Simulation summary

crystal & space group & case & method & ΔG$_{pbx}$ (pH 7, 0.2 V) [eV per atom] & fraction of non-O, non-H atoms dissolved or released as gas at pH 7 and 0.2 V [%] & Pilling–Bedworth ratio for the O-containing solids formed at pH 7 and 0.2 V \\
\hline
Cu3GaS4 & I-42m & pH: 7 & a Pourbaix diagram (r²SCAN, with tabulated energies of ions and oxides) & 0.00 & 0.00 & 0.0 \\